| Formula | Space group | Functional | Mean atomic volume [Å3/atom] | observed |
|---|---|---|---|---|
| 2H-SiC | P63mc | PET-OMAD-S (machine-learned potential) | 10 | volume 10.34 Å³/atom (diffraction) |
| B1 strontium monotelluride | - | DFT-LDA | 35 | - |